Simulation summary

compound & space group & case & theory & result & measured \\
\hline
Li2FeP2Se6 & #149 & - & PBEsol & net spin moment 0.36 Bohr magnetons per atom & - \\
SmTiO2S & #123 & - & PBE & volume per atom 15.2 Å³/atom & - \\
Li3FeAs2O8 & #15 & - & r²SCAN & net spin moment 0.36 Bohr magnetons per atom & - \\
ScNi5 & #191 & - & PBEsol & net spin moment 0.25 Bohr magnetons per atom & - \\
Cd2SeTe & #115 & ε_biax = -2.4% in the (001) plane & AM05 & calculated lowest direct bandgap 0.432 eV & - \\
NaLiSiH6 & F-43m & - & PBEsol+D3(BJ) & volume per atom 9.0 Å³/atom & - \\
In2SeS & #31 & - & PBE & a-axis lattice constant 4.086 angstrom; c lattice constant 10.86 angstrom; D_calc 5.160 g/cm^3; nearest-neighbor distance averaged over all atoms 2.587 angstrom; shortest S–X distance (X in the first shell) 2.544 angstrom; maximum first-shell S–neighbour separation r_max 2.597 angstrom & - \\
rock-salt VC & - & - & AM05 & bulk elastic modulus 331 GPa & - \\
Mn3Ni3Sn2 & Amm2 & -1.2% biaxial strain in the (001) plane & PBEsol & net spin moment 0.85 Bohr magnetons per atom & unstrained Ni1.5Mn1.5Sn (alloy, Fm-3m): saturation moment per atom = 1 μB (3 K, SQUID M(H) extrapolated from 7 T to zero field) \\
AgSbTe2 & #160 & - & PBE & volume per atom 36.9 Å³/atom & AgSbTe2 (P4/mmm): volume = 27.91 Å³/atom (293 K, diffraction) \\
SnPb3C2Ge2 & #156 & - & SCAN & D(E) averaged from about 0.2 eV below to about 0.2 eV above EF 0.341 states/eV per atom & - \\
In3PSb2 & #156 & - & r2SCAN+SOC & calculated E_gap 0.00 eV & - \\
Au3TaSe2Te2 & #35 & - & PBEsol & conduction-band effective mass 0.23 m₀ & - \\
Sn2S3Se & #156 & - & PBE+D3(BJ) & C33 30.54 GPa; C44 11.11 GPa & - \\
HfZrO4 & #11 & ε_biax = +1.2% in the (010) plane & PBE & strain energy Es 2.322 meV per atom; average of the two in-plane principal stresses (tension taken as positive) 2.806 GPa & - \\
LaTaO4 & #115 & - & HSE06 & calculated lowest direct bandgap 4.040 eV & - \\